Hf<sub>2</sub>Nb<sub>3</sub>N<sub>5</sub> (R-3m) / r2SCAN / volume 11.1 Å³/atom
η2-AlCu (C2/m), +1% (001) biaxial strain / r2SCAN / volume 13.9 Å³/atom [experiment: unstrained AlCu (C2/m): volume 14.03 Å³/atom (diffraction)]
LaYS<sub>3</sub> (P3m1), +2.4% [0001] uniaxial strain / PBE (remark: without LO-TO splitting) / ω<sub>max</sub>(Γ) 281 cm^-1
trigonal Mg<sub>3</sub>Sb<sub>2</sub> / GW (G0W0 from PBEsol) / calculated direct gap E<sub>g</sub>,dir 1.647 eV
TaGeC<sub>2</sub> (P3m1), ordering with P3m1 symmetry, 38% of pairs unlike / PBE (remark: doubtful: it includes the strain energy of another functional's geometry) / formation energy per atom 0.32 eV atom⁻¹
BiInGa<sub>2</sub>O<sub>6</sub> (R-3), ordering with R-3 symmetry, 0% of pairs unlike / SevenNet-l3i5 (machine-learned potential) / formation energy per atom -1.57 eV atom⁻¹
ZrTi3O8 (P2/m), -1% biaxial strain in the (010) plane / rigid-ion Morse (force field) / volume 10.9 Å³/atom
Mn<sub>2</sub>Co<sub>3</sub>Pd<sub>3</sub> (P-4m2) / PBE (remark: doubtful) / net magnetic moment μ 1.63 μB/atom
rock-salt TiN (Fm-3m), -1.5% biaxial strain in the (001) plane / revPBE / N(E) within ~0.2 eV of E<sub>F</sub> 0.410 states/eV per atom / average Fermi velocity 7.188 10⁵ m/s
ideal β-cristobalite GeO<sub>2</sub> (Fd-3m) / HSE06@PBE / calculated band gap 4.37 eV [experiment: GeO2 (rutile, P42/mnm): band gap 4.68 eV (10 K, optical absorption)]
Ge<sub>3</sub>S<sub>2</sub>Te (I4/mmm) / HSE03 (remark: doubtful: the step to a band edge, which was taken from another method's bands, may not hold here) / calculated band gap 0.00 eV
In<sub>2</sub>AlP<sub>2</sub>Bi (P3m1) / PET-OMAD-S (machine-learned potential) (remark: without LO-TO splitting) / ω<sub>max</sub>(Γ) 400 cm^-1
TlCoHfF<sub>7</sub> (Cmcm) / PBE+U / formation energy per atom -3.22 eV atom⁻¹
TiVO<sub>4</sub> (R-3m) / BLYP (remark: doubtful: it includes the strain energy of another functional's geometry) / formation energy per atom -2.56 eV atom⁻¹
In<sub>2</sub>Ga<sub>3</sub>AlSb<sub>6</sub> (Pmm2), +2.4% (100) biaxial strain / PET-MAD-S 1.6 (machine-learned potential) / volume 32.0 Å³/atom
TaWS2Se2 (P3m1), -0.75% uniaxial strain along [11-20] / PBE+D3(BJ) / N(E) within ~0.2 eV of E<sub>F</sub> 0.426 states/eV per atom / E(ε) − E(0) 0.725 meV per atom / uniaxial stress (tension positive) -1.439 GPa
LiAuSe2 (C2/c) / r2SCAN / Fermi-level density of states 0.058 states/eV per atom
scheelite CeGeO<sub>4</sub> / rSCAN / calculated direct gap E<sub>g</sub>,dir 1.933 eV
rock salt PbTe (Fm-3m), +2.4% (111) biaxial strain, out-of-plane dimension fixed / PET-OMat-S (machine-learned potential) / E(ε) − E(0) 10.01 meV per atom / mean in-plane stress (negative in compression) 1.773 GPa
Na<sub>2</sub>CdSn (P6<sub>3</sub>/mmc) / PBEsol (remark: without LO-TO splitting) / ω<sub>max</sub>(Γ) 173 cm^-1
Ga (Cmcm) / PBEsol (remark: doubtful) / energy relative to the Cmce phase -6.49 meV per atom
Ca2Mn2N (P4/mmm), -0.5% biaxial strain in the (001) plane / PBE / volume 19.0 Å³/atom
HgZnSe<sub>2</sub> (P3m1) / Stillinger-Weber (force field) / bulk modulus B 59 GPa
BaCaZr<sub>2</sub>O<sub>6</sub> (I-42m), with the lattice vectors of BaCaTi<sub>2</sub>O<sub>6</sub> / PBEsol / mean nearest-neighbor separation 2.087 angstrom / average Zr-site bond length (6 nearest neighbors) 2.008 angstrom